DFT results

Experimentally, Cr3C2 (Pnma) has a volume of 9.02 Å³/atom (diffraction). orthorhombic Cr3C2 in Cmcm was studied in PET-OMat-S (machine-learned potential), where its mean atomic volume equals 8.9 Å^3/atom.
TiMo2W3PtAl in P1 was studied in DFT-PBEsol, where its mean atomic volume equals 15.3 Å^3/atom.